Simulation summary

Task: estimate the PBEsol+SOC result for FePtSi (P6_3/mmc).
Answer: magnetic moment per atom 0.78 μ_B/atom

Q: What does r2SCAN give for Cs2SnCl5Br (I4mm) (on the lattice of Cs2GeCl5Br)?
A: The arithmetic mean of the Voigt and Reuss shear moduli is 8.07 GPa, the E_Hill is 20.67 GPa, the elastic constant C11 is 27.10 GPa, the elastic constant C12 is 7.64 GPa and the elastic constant C13 is 12.28 GPa.

Task: estimate the HSE06 result for BaPRu2Sb (I4mm).
Answer: mean atomic volume 22.1 Å³ per atom

Q: What does r2SCAN give for ordered Ge0.2Si0.8C (P3m1) (constrained to the SnSi4C5 lattice)?
A: The arithmetic mean of the Voigt and Reuss shear moduli is 175.9 GPa, the E_Hill is 388.6 GPa, the elastic constant C11 is 426.6 GPa, the elastic constant C12 is 55.12 GPa and the elastic constant C13 is 16.08 GPa.

Q: What does PET-OMat-S (machine-learned potential) give for AlB2-type PuB2 (P6/mmm) (+3% uniaxial strain along [0001]) (remark: not the ground state)?
A: The mean atomic volume is 11.5 Å³ per atom.
In the lab, unstrained PuB2 (P6/mmm) shows a volume of 11.57 Å³/atom (diffraction).

Q: What does HSE06 give for Ni6SnSr2 (C2/m)?
A: The mean atomic volume is 16.8 Å³ per atom.

Task: estimate the HSE06 result for InMg4Pd3 (P4/mmm).
Answer: D(E) averaged from about 0.2 eV below to about 0.2 eV above E_F 0.276 states/eV per atom

Q: What does PBEsol give for L21 AlCo2Zr (constrained to the ZrCo2Ga lattice)?
A: The D(E) averaged from about 0.2 eV below to about 0.2 eV above E_F is 0.503 states/eV per atom, the avg. Fermi velocity v_F is 3.115 10⁵ m/s, the spin polarization near the Fermi level is 51.23 %, the arithmetic mean of the Voigt and Reuss shear moduli is 87.27 GPa, the E_Hill is 226.0 GPa and the elastic constant C11 is 283.4 GPa.

Q: What does r2SCAN give for Cs4LiO2RbSe (P4/mmm)?
A: The electron effective mass is 0.40 m_0.

Task: estimate the PET-OMat-S (machine-learned potential) result for BiNiPt6 (P4/mmm) (remark: without LO-TO splitting).
Answer: maximum zone-center phonon frequency (no LO-TO splitting) 186 1/cm

Task: estimate the r2SCAN result for Gd3Se2F4 (I4/mmm).
Answer: E_f -3.36 eV/atom

Task: estimate the PBEsol result for AlGaNSb (P3m1).
Answer: optical reflectivity at a wavelength of 589 nm 25.07 %, index of refraction at 589 nm 2.163, absorption index k at 589 nm 1.242, index of refraction at 193 nm 1.225 and absorption index k at 193 nm 2.393